First-principles data

rev-vdW-DF2 gives Na2ZnGe2Se6 (I4/mcm) a theoretical band gap of 1.15 eV. As measured, Na2ZnGe2Se6 (tetragonal) has a band gap of 2.36 eV.

r²SCANh predicts that BaGa4Se7 (Pc) (on the r2SCAN+rVV10 structure) has a theoretical band gap of 2.70 eV. In experiments on it, the band gap is 2.64 eV.

rVV10 gives red bronze KMo3O9 (C2/m) a theoretical band gap of 0.63 eV.

r²SCAN0 gives RbBa2P5O15 (Pc) (on the r2SCAN structure) a theoretical band gap of 8.23 eV.

r²SCAN+D4 predicts that Na2Mg(CO3)2 (R-3) has a theoretical band gap of 5.29 eV.

HSE predicts that CaTa4O11 (P6322) (geometry optimized with r2SCAN) has a theoretical band gap of 5.15 eV. As measured, it has a band gap of 4.5 eV (optical transmission).

G0W0 from r²SCAN gives perovskite LaScO3 (geometry optimized with r2SCAN) a theoretical band gap of 6.98 eV. Experimentally, LaScO3 (Pnma) has a band gap of 6.0 eV (onset of optical conductivity).

G0W0 from r²SCAN, plus r²SCAN's shift by spin-orbit coupling predicts that defect stannite HgIn2Te4 (based on the r²SCAN-rVV10 crystal structure) has a theoretical band gap of 1.09 eV. When HgIn2Te4 (I-42m) is measured, the band gap is 0.9 eV (defect stannite, single crystal, 300 K, direct, E perpendicular to c, electroreflectance).

CAM-B3LYP gives Pb2MnO4 (P-421c) (geometry optimized at the r²SCAN+U level) a theoretical band gap of 5.38 eV.

CAM-B3LYP predicts that RbAuI3 (C2/m) (based on the r²SCAN-rVV10 crystal structure) has a theoretical band gap of 2.91 eV. Measurements on it find a band gap of 1.11 eV (distorted double perovskite, monoclinic, powder absorption spectroscopy).

QSGW predicts that cubic CsSnCl3 (based on the r²SCAN-rVV10 crystal structure) has a theoretical band gap of 2.50 eV. Experimentally, it has an optical gap of 2.83 eV (at room temperature, by diffuse reflectance, on a powder).

vdW-DF-cx gives CsCdInTe3 (C2/c) a theoretical band gap of 1.28 eV. In the lab, it shows a band gap of 1.78 eV (direct).

B3LYP gives Li2ZnSnSe4 (Pc) a theoretical band gap of 2.74 eV. In experiments on Li2ZnSnSe4 (Pc), the band gap is 2.0 eV (monoclinic).

HSE06+D3 gives scheelite SrWO4 a theoretical band gap of 6.17 eV.

G0W0 from r²SCAN predicts that Cs2Cd3Te4 (Ibam) (based on the r²SCAN-rVV10 crystal structure) has a theoretical band gap of 2.98 eV. In the lab, it shows a band gap of 2.45 eV (direct).

r²SCANh gives double perovskite Cs2NaFeCl6 (r2SCAN+U+rVV10 relaxed structure) a theoretical band gap of 2.76 eV. Measurements on it find an optical gap of 2.1 eV (roughly, at room temperature, by optical absorption and photoluminescence, on a single crystal).

r²SCANh gives scheelite-type SrMoO4 (I41/a) a theoretical band gap of 5.08 eV.

r²SCAN+D4 predicts that cotunnite (PbCl2) (Pnma) has a theoretical band gap of 4.30 eV. In the lab, PbCl2 (Pnma) shows a band gap of 4.86 eV (probably a direct gap, at an unstated temperature, from optical spectra, on microcrystals embedded in NaCl).

rVV10 predicts that tetragonal Na3SbS4 has a theoretical band gap of 1.67 eV.

G0W0 from PBE predicts that Ba5(BO3)3F (Pnma) (geometry optimized with r2SCAN) has a theoretical band gap of 6.39 eV. In experiments on it, the optical gap is 5.3 eV (orthorhombic, Sr5(BO3)3F type, single crystal, 300 K, optical absorption).

HSE06+D3 gives Ba9SrTi10O30 (P4) a theoretical band gap of 3.39 eV.

QSGW predicts that BiCdO2Cl (P21/m) (based on the r²SCAN-rVV10 crystal structure) has a theoretical band gap of 5.56 eV.

HSE predicts that NaCl-type KBr has a theoretical band gap of 5.54 eV. In experiments on it, the band gap is 7.4 eV.

G0W0 from r²SCAN gives bixbyite-type Tm2S3 (geometry optimized with r2SCAN) (remark: 4f levels left out) a theoretical band gap of 3.87 eV. Experiment gives Tm2S3 (cubic) a band gap of 2.43 eV.